Calculated properties

Experiment gives Bi2Se3 (R-3m) a band gap of 0.3 eV (quintuple-layer structure, ARPES). HSE06+D3 gives rhombohedral Bi2Se3 (space group R-3m) a calculated E_g (direct) of 0.918 eV.